Calculated properties

Q: What does Boltzmann equation in r2SCAN give for ZnInGaO4 (R3m) (temperature: 300)?
A: The directionally averaged lattice thermal conductivity κ_L at 300 K from the r2SCAN phonon BTE is 22.81 W/m-K, the lowest directional κ_L at 300 K (r2SCAN) is 17.31 W/m-K, the κ_ph anisotropy (most conductive over least conductive direction) at T = 300 K in r2SCAN is 1.5, the mean relative phonon linewidth at 300 K (r2SCAN) is 1.4 % and the ratio of coherence conductivity κ_c to total lattice thermal conductivity κ_L at 300 K (BTE with the r2SCAN functional) is 1 %.

Q: What does r2SCAN give for L12 NbIr3?
A: The magnetic moment is 0.00 Bohr magnetons per atom.

Task: estimate the r2SCAN, of the electrons alone, at long wavelengths result for Th(SO4)2 (P4/nnc, No. 126).
Answer: optical index n 1.668 and optical birefringence 0.005

Q: What does r2SCAN give for TiTa2C2 (P-3m1)?
A: The mean atomic volume is 12.5 Å3/atom.

Task: estimate the r2SCAN result for ZrMoB2 (Amm2).
Answer: formation energy -0.72 eV per atom

In experiments on CuGaTe2 (I-42d), the density is 5.99 g/cm³ (chalcopyrite) and the cohesive energy is 3.239 eV per atom (heat of atomization).
Q: What does r2SCAN+rVV10 give for chalcopyrite CuGaTe2 (I-42d, No. 122)?
A: The density is 5.99 g/cm^3 and the E_coh is 3.36 eV per atom.

Task: estimate the r2SCAN+rVV10 result for In4SnTeI4 (I4).
Answer: formation energy -0.39 eV per atom

Q: What does r2SCAN, from the optical spectrum give for CaGaC3 (P6/mmm, No. 191)?
A: The intraband plasma frequency is 3.89 eV.

Task: estimate the PBEsol, at 300 K with vibrations result for PmRu2CP (Cmcm, No. 63).
Answer: PBEsol volume at 300 K including vibrational effects 14.83 Å3/atom

Q: What does r2SCAN give for La2YbRh2 (Cmmm) (remark: the magnetic order is undecided)?
A: The largest atom-resolved magnetic moment is 0.22 μB, the net magnetization is 0.00 T, the abs(P(E_F)) is 0.0 % and the ferromagnetic stabilization energy relative to the lowest competing magnetic order is -1 meV per magnetic atom.

Q: What does rev-vdW-DF2 give for CdCN2 (R-3m, No. 166)?
A: The formation energy is 0.04 eV per atom.

Q: What does r2SCAN+rVV10 with independent particles and HSE06's gap, where absorption reaches 1 per μm give for Y6NiI10 (P-1, No. 2) (remark: by direct transitions alone, 0.13 eV above the indirect gap)?
A: The E(α = 1 μm⁻¹) is 1.00 eV.

Q: What does DD-r2SCANH with spin-orbit coupling give for Ba2OI2 (Ibam, No. 72)?
A: The theoretical energy gap is 4.84 eV.

Task: estimate the PBEsol result for LaScGeH (I4/mmm, No. 139).
Answer: formation energy -0.78 eV per atom

Task: estimate the PET-OMAD, anharmonic (SCPH), static frequency at 300 K, on a structure that the potential relaxed and DFT didn't result for ZrGe (Cmcm, No. 63) (temperature: 300).
Answer: static frequency of the lowest-lying zone-centre optic mode at 300 K by SCPH with a machine-learning interatomic potential 103 1/cm

Q: What does r2SCAN give for CaIrB (Cmce, No. 64)?
A: The magnetic moment is 0.00 Bohr magnetons per atom.

Task: estimate the r2SCAN+rVV10 result for Hg2WO4 (C2/c, No. 15).
Answer: mean atomic volume 15.9 Å3/atom

Task: estimate the a calculation of effective masses (r2SCAN on HSE06's structure, without spin-orbit coupling) result for Mg4ScPS4 (P4_2/m, No. 84).
Answer: avg. m_h* 0.55 mₑ, m*_DOS,e 1.70 mₑ, electron effective mass in the lightest direction 0.36 mₑ, effective electron mass m_n* in the direction of largest mass 9.25 mₑ, splitting between the lowest and next conduction bands at the conduction band minimum 0.25 eV and hole density-of-states effective mass 2.02 mₑ

Q: What does r2SCAN give for Ca3UO6 (R-3, No. 148)?
A: The magnetic moment is 0.00 Bohr magnetons per atom.

Task: estimate the LDA result for SrLa2Cd2H2 (I4/mmm, No. 139).
Answer: mean atomic volume 22.7 Å3/atom

Q: What does r2SCAN give for Lu3Mg2Ge3 (P63/mcm)?
A: The magnetic moment is 0.11 Bohr magnetons per atom.

Task: estimate the r2SCAN result for PtO2 (C2/m, No. 12) (temperature: 300).
Answer: r2SCAN BTE 4ph share of heat-carrying phonon scattering at T = 300 K 3 % and phonon mean free path at which the normalized cumulative κ_L reaches 0.5 (BTE with r2SCAN, T = 300 K) 183.0 nm

Q: What does r2SCAN+rVV10 give for M'-LuTaO4 (P2/c)?
A: The formation energy is -3.58 eV per atom.

Q: What does r2SCAN+rVV10 give for BaNH (Pnma, No. 62)?
A: The pressure derivative of the average refractive index (dn/dP) is 40.88 10⁻³ per GPa, the maximum M_2 (longitudinal acoustic mode) is 207.36 10⁻¹⁵ s³/kg and the maximum Brillouin figure of merit n⁷p²/(ρv) is 380 10⁻⁹ m² s/kg.

In the lab, RbUO3Cl (P21/m) shows a volume of 20.88 Å³/atom (296 K, diffraction).
Task: estimate the r2SCAN result for RbUO3Cl (P2_1/m, No. 11).
Answer: mean atomic volume 21.2 Å3/atom

Q: What does r2SCAN give for KNaAl2Se4 (P4/mcc)?
A: The ε_inf is 4.79.

Task: estimate the r2SCAN result for Li8Zr5S14 (C2/m, No. 12).
Answer: ε_inf 7.20, lowest optical phonon frequency at Γ 42 1/cm, highest zone-centre vibrational frequency including the LO shift 432 1/cm and average frequency ω_avg of the polar lattice vibrations 83 1/cm

Task: estimate the r2SCAN result for Pd2Tl (P63/mmc).
Answer: theoretical energy gap 0.00 eV

Experiment gives NaBaP (P-62m) a volume of 28.37 Å³/atom (diffraction).
Q: What does r2SCAN give for NaBaP (P4/nmm, No. 129)?
A: The mean atomic volume is 28.4 Å3/atom.

Task: estimate the r2SCAN result for LaMg2I7 (C2/m, No. 12).
Answer: conduction-band effective mass 1.37 mₑ

Q: What does at 0 K, r2SCAN+rVV10 give for NaAgAl2Cl8 (I-4, No. 82)?
A: The max. clamped EO coefficient r_ij is 2.40 pm/V, the clamped (n³r)_max is 12.0 pm/V and the maximum clamped n³r/ε (ε along the applied field) is 1.66 pm/V.

Task: estimate the r2SCAN result for CuHgSi3As5 (P1, No. 1) (gap: HSE06, wavelength: 589, thickness: 500).
Answer: theoretical Kane parameter E_p for the transition across the lowest direct bandgap 4.14 eV